With optB86b-vdW, we obtain for zinc telluride (space group P6_422) a volume of 26.0 Å³/atom. Experimentally, ZnTe (F-43m) has a volume of 28.22 Å³/atom (diffraction).
Calculations on Mg2BaP2 (space group I4/mmm) with DFT-PBEsol yield a volume of 23.3 Å³/atom.